Computed values

Tl3WO3F3 in R3 / PET-OMat-S (machine-learned potential) (remark: doubtful: it relaxed to a cell whose proportions differ from the given one's by over 8%) / volume: 20.0 Å³/atom
CdAlBiTe in R3m / SevenNet-0 (machine-learned potential) / volume: 35.1 Å³/atom
intermetallic CrFeIr₆ in Pmma, No. 51 / PET-OMat-S (machine-learned potential) (remark: not the ground state) / volume: 13.9 Å³/atom
Co₃NiSe₄S₄ in C2/m, No. 12 / rVV10 / volume: 17.4 Å³/atom
KTlCdSnTe4 in I222 / DFT (PBEsol) / volume: 31.9 Å³/atom
intermetallic RuSn₂ in I4/mcm, No. 140 / HISS / volume: 19.0 Å³/atom; vs experiment: volume 19.37 Å³/atom (diffraction)
intermetallic TiPdIn in P6₃/mmc, No. 194 / DFT (PBEsol) / volume: 16.8 Å³/atom
hafnium titanium selenide Hf₃Ti₂Se₁₀ in C2/m, No. 12 / HSE06+D3 / volume: 24.3 Å³/atom
intermetallic Y₂Ni₂Ga in Immm, No. 71 / MACE-MPA-0 (machine-learned potential) / volume: 18.8 Å³/atom
tolovkite (IrSbS) in P213 / DFT (PBEsol) / volume: 18.2 Å³/atom; vs experiment: IrSbS (Pca21): volume 18.23 Å³/atom (diffraction)
Sb₂OS₂ in C2/m, No. 12 / DFT (PBEsol) / volume: 21.2 Å³/atom; vs experiment: Sb2OS2 (P-1): volume 21.36 Å³/atom (diffraction)
cadmium mercury selenide CdHgSe₂ in Cm, No. 8 / SevenNet-0+D3(BJ) (machine-learned potential) / volume: 29.2 Å³/atom
Pb5SnSe6 in Amm2 / rev-vdW-DF2 / volume: 28.4 Å³/atom
cesium rubidium cadmium fluoride CsRb₂CdF₅ in Immm, No. 71 / SevenNet-l3i5 (machine-learned potential) / volume: 22.1 Å³/atom
HgZn₄S₂Te₃ in R3m, No. 160 / DFT (r2SCAN) / volume: 26.1 Å³/atom
Cd₅SeTe₄ in I-4m2, No. 119 / Stillinger-Weber (force field) / volume: 32.7 Å³/atom